DFT-PBEsol gives FeCoMnNi in Pmmm, No. 47 an electronic density of states near the Fermi level (within about 0.2 eV) of 1.399 states/eV per atom, an electron spin polarization in an energy window around E$_F$ of 37.75 % and a largest local magnetic moment (spin contribution) of 1.649 μ_B.
DFT-r2SCAN gives Te in C2/m, No. 12 (remark: doubtful: the k-mesh, or the interpolation on it, may be too coarse) an electronic density of states near the Fermi level (within about 0.2 eV) of 0.133 states/eV per atom.
DFT-r2SCAN gives NaLiAu$_2$Ge$_2$ in Imm2, No. 44 ((100) in-plane biaxial strain of +2.4%) an electronic density of states near the Fermi level (within about 0.2 eV) of 0.254 states/eV per atom, a strain energy per atom of 3.990 meV per atom and a mean in-plane stress (negative in compression) of 1.402 GPa.
DFT (LDA) gives CoPtNi$_2$Si$_4$ in Pm, No. 6 an electronic density of states near the Fermi level (within about 0.2 eV) of 0.268 states/eV per atom.
DFT-PBE gives W$_4$MoN$_5$ in P$\bar{6}$m2, No. 187 (+1% uniaxial deformation along [0001]) an electronic density of states near the Fermi level (within about 0.2 eV) of 0.567 states/eV per atom.
DFT-PBE gives RuIr in P-3m1 an electronic density of states near the Fermi level (within about 0.2 eV) of 0.913 states/eV per atom, an avg. Fermi velocity v$_F$ of 5.020 10⁵ m/s, a ħω_p (directional average) of 7.744 eV, an in-plane Drude plasma frequency of 8.148 eV, a c-axis Drude plasma frequency of 6.866 eV and a directionally averaged resistivity–mean free path product of 5.260 10⁻¹⁶ Ω m².
DFT (LDA) gives GeSiCSn in Cm (+3% biaxial strain in the (001) plane) an electronic density of states near the Fermi level (within about 0.2 eV) of 0.046 states/eV per atom, a strain energy per atom of 18.07 meV per atom and a mean in-plane stress (negative in compression) of 5.292 GPa.
LAK gives α-ThSi2-type CaSi$_2$ an electronic density of states near the Fermi level (within about 0.2 eV) of 0.243 states/eV per atom.
DFT-PBE gives Hf$_3$Ta in Pmm2, No. 25 an electronic density of states near the Fermi level (within about 0.2 eV) of 1.081 states/eV per atom and an avg. Fermi velocity v$_F$ of 3.164 10⁵ m/s.
Experiment gives CoNi (alloy, Fm-3m) an ordered moment of 1.8 μB (for Co, neutron diffuse scattering). WC gives CoNi in P6$_3$/mmc, No. 194 an electronic density of states near the Fermi level (within about 0.2 eV) of 1.033 states/eV per atom, an avg. Fermi velocity v$_F$ of 3.233 10⁵ m/s, an electron spin polarization in an energy window around E$_F$ of -69.59 % and a largest local magnetic moment (spin contribution) of 1.704 μ_B.
DFT-PBEsol gives InGaPSb in R3m (-1.5% uniaxial strain along [11-20]) an electronic density of states near the Fermi level (within about 0.2 eV) of 0.157 states/eV per atom, an avg. Fermi velocity v$_F$ of 3.873 10⁵ m/s, a strain energy per atom of 1.002 meV per atom and a tension-positive uniaxial stress of -0.786 GPa.
DFT (LDA) gives SiSn in Cm, No. 8 an electronic density of states near the Fermi level (within about 0.2 eV) of 0.042 states/eV per atom.
DFT-PBE predicts that PtNiGe$_2$ in Pmc2$_1$, No. 26 (-1% uniaxial deformation along [001]) has an electronic density of states near the Fermi level (within about 0.2 eV) of 0.309 states/eV per atom, a strain energy per atom of 0.657 meV per atom and a tension-positive uniaxial stress of -1.380 GPa.
DFT-r2SCAN gives HfZrTi2Si4 in Pmmm (at 6 GPa) an electronic density of states near the Fermi level (within about 0.2 eV) of 0.462 states/eV per atom.
RPBE predicts that SnGe in F$\bar{4}$3m, No. 216 ((001)-plane biaxial strain: +3%, cell clamped out of plane) has an electronic density of states near the Fermi level (within about 0.2 eV) of 0.096 states/eV per atom, a strain energy per atom of 15.15 meV per atom and a mean in-plane stress (negative in compression) of 2.435 GPa.
DFT-PBEsol gives CdCuH$_2$F$_2$ in Cmmm, No. 65 an electronic density of states near the Fermi level (within about 0.2 eV) of 0.242 states/eV per atom.
DFT-PBE predicts that NbWSSe$_3$ in P3m1, No. 156 ((0001) in-plane biaxial strain of +3%) has an electronic density of states near the Fermi level (within about 0.2 eV) of 0.506 states/eV per atom.
PBE+D3(BJ) gives ZnSe$_2$ in P6$_3$/mmc, No. 194 (remark: doubtful) an electronic density of states near the Fermi level (within about 0.2 eV) of 0.706 states/eV per atom.
DFT-PBE gives CoPdGe$_2$ in P2$_1$, No. 4 (constrained to the RuPdGe$_2$ lattice) an electronic density of states near the Fermi level (within about 0.2 eV) of 0.521 states/eV per atom.
LAK predicts that PbGe2Si5 in R3m has an electronic density of states near the Fermi level (within about 0.2 eV) of 0.060 states/eV per atom.
DFT-PBE gives CrTiCN in R3m, No. 160 an electronic density of states near the Fermi level (within about 0.2 eV) of 0.696 states/eV per atom, an avg. Fermi velocity v$_F$ of 2.503 10⁵ m/s, an electron spin polarization in an energy window around E$_F$ of 43.82 % and a largest local magnetic moment (spin contribution) of 1.642 μ_B.
DFT-PBE predicts that HfTaPd$_2$Si$_4$ in Pm, No. 6 ((100)-plane biaxial strain: +2%, cell clamped out of plane) has an electronic density of states near the Fermi level (within about 0.2 eV) of 0.312 states/eV per atom, a strain energy per atom of 11.12 meV per atom and a mean in-plane stress (negative in compression) of 5.350 GPa.
DFT-PBEsol predicts that rutile MoO$_2$ in P4$_2$/mnm, No. 136 has an electronic density of states near the Fermi level (within about 0.2 eV) of 0.453 states/eV per atom, an electron spin polarization in an energy window around E$_F$ of 36.95 % and a largest local magnetic moment (spin contribution) of 1.401 μ_B.
DFT-PBEsol predicts that Ba$_2$TiNbO$_6$ in P4/mmm, No. 123 (P = 2.5 GPa) has an electronic density of states near the Fermi level (within about 0.2 eV) of 0.194 states/eV per atom.